{"formula": "Ba2Pa2Hf2SbN6", "sg": "I4/mmm", "xc": "r2SCAN+rVV10", "remark": "the magnetic order is undecided", "net magnetic moment μ [μ_B/atom]": 0.08}
{"formula": "MoAs23Te24Se24", "sg": "P1", "xc": "r2SCAN+rVV10", "enthalpy of formation [eV atom⁻¹]": -0.04}
{"formula": "MgCuGa2 (110) surface", "sg": "Pnma", "xc": "r²SCAN", "surface formation energy [J/m2]": 0.76}
{"formula": "HfTiO4", "sg": "I41/amd", "experiment": "HfTiO4 (orthorhombic alpha-PbO2 type, disordered, Pbcn): formation enthalpy = -2034 kJ/mol (powder, 298 K, oxide-melt solution calorimetry with tabulated oxide enthalpies)", "xc": "r²SCAN", "enthalpy of formation [eV atom⁻¹]": -3.46}
{"formula": "GaAsO4", "sg": "P21/c", "xc": "G0W0 with spin-orbit coupling", "computed band-gap energy [eV]": 3.81}
{"formula": "ScIn3S6", "sg": "R3", "xc": "r²SCAN", "density ρ [g/cm3]": 4.38, "energy above the convex hull of competing phases [meV per atom]": 38, "cohesive energy per atom [eV atom⁻¹]": 3.98}
{"formula": "LiGdSi2N4 (101) surface", "sg": "Pc", "xc": "r²SCAN", "surface formation energy [J/m2]": 1.90}
{"formula": "Zr36IrAl17C18", "sg": "P-6m2", "xc": "r²SCAN", "remark": "the magnetic order is undecided", "net magnetic moment μ [μ_B/atom]": 0.01}
{"formula": "Pd6SiAs (210) surface", "sg": "Pmc21", "xc": "r²SCAN", "E_vac − EF [eV]": 4.71}
{"formula": "PtMo2N3 (21-30) surface", "sg": "P-6m2", "xc": "r²SCAN", "surface formation energy [J/m2]": 2.52}
{"formula": "Zr3O", "sg": "P63/mcm", "xc": "r²SCAN", "net magnetic moment μ [μ_B/atom]": 0.00}
{"formula": "ZnInSbTe", "sg": "Pmn21", "xc": "r²SCAN", "G-modulus [GPa]": 23, "Young's modulus [GPa]": 59}
{"formula": "CsAgUTeS2", "sg": "Cmcm", "xc": "r2SCAN+rVV10", "enthalpy of formation [eV atom⁻¹]": -1.24}
{"formula": "TiAl8C7", "sg": "R-3m", "xc": "r²SCAN", "density ρ [g/cm3]": 3.20, "energy above the convex hull of competing phases [meV per atom]": 38, "cohesive energy per atom [eV atom⁻¹]": 5.70}
{"formula": "W2TeSe3", "sg": "Pm", "xc": "r2SCAN+rVV10", "enthalpy of formation [eV atom⁻¹]": -0.45}
{"formula": "BaPdSi", "sg": "P213", "xc": "r²SCAN", "net magnetic moment μ [μ_B/atom]": 0.00}
{"formula": "Cu3As", "sg": "I-43d", "case": "(110) surface", "xc": "learned potential, on a structure that it relaxed and DFT didn't", "E_ads(H) from an ML potential on its own relaxed geometry without DFT relaxation [eV]": -0.30, "ML-potential ΔE_ads(CH3) on the ML-relaxed, not DFT-relaxed, structure [eV]": 0.51, "adsorption energy difference (H minus CH3) from a machine-learning interatomic potential at its own optimized geometry without DFT reoptimization [eV]": -0.82}
{"formula": "Ta4PbC2PS2", "sg": "P-6m2", "xc": "r²SCAN", "enthalpy of formation [eV atom⁻¹]": -0.88}
{"formula": "La3ThV4O12", "sg": "Pm", "xc": "r²SCAN", "volume per atom [Å3/atom]": 12.2}
{"formula": "LaNbO4", "sg": "P2/c", "case": "face: (0 1 0), rich: Nb", "xc": "r2SCAN+rVV10", "surface energy of the most stable (010) termination in the Nb-rich limit [J/m2]": 0.84}
{"formula": "SrVTeO6 (11-21) surface", "sg": "P312", "xc": "r²SCAN", "surface formation energy [J/m2]": 0.58}
{"formula": "Ag3VTe4", "sg": "P-43m", "xc": "DD-r2SCANH with spin-orbit coupling", "computed band-gap energy [eV]": 1.33}
{"formula": "Hf2Te11", "sg": "Amm2", "xc": "r2SCAN+D4", "volume per atom [Å3/atom]": 35.4}
{"formula": "InGaN2 (118) surface", "sg": "P-4m2", "xc": "r²SCAN", "ionization energy [eV]": 5.48}
{"formula": "Ti2SnSeS4", "sg": "P21/c", "xc": "r2SCAN+rVV10", "enthalpy of formation [eV atom⁻¹]": -1.24}
{"formula": "KTlIn2Ta3WO12 (001) surface", "sg": "P-1", "xc": "r²SCAN", "surface formation energy [J/m2]": 0.86}
{"formula": "Ni2CuZn2Pb", "sg": "P4/nmm", "xc": "r²SCAN", "enthalpy of formation [eV atom⁻¹]": -0.02}
{"formula": "HfPo2", "sg": "Immm", "xc": "r2SCAN+D4", "computed band-gap energy [eV]": 0.00}
{"formula": "Ga6Te5Se", "sg": "P-62m", "xc": "r2SCAN+rVV10", "volume per atom [Å3/atom]": 29.3}
{"formula": "MnGe7V8O32", "sg": "Fmm2", "xc": "r2SCAN+U", "bulk modulus B0 [GPa]": 257}
{"formula": "Ba2Cu2ThSe5", "sg": "C2/m", "case": "elements: metals", "xc": "r²SCAN", "remark": "another defect is cheaper", "lowest energy change on exchanging the positions of two dissimilar atoms [eV]": 1.51}
{"formula": "Hf3N2", "sg": "R3m", "xc": "r²SCAN", "enthalpy of formation [eV atom⁻¹]": -1.50}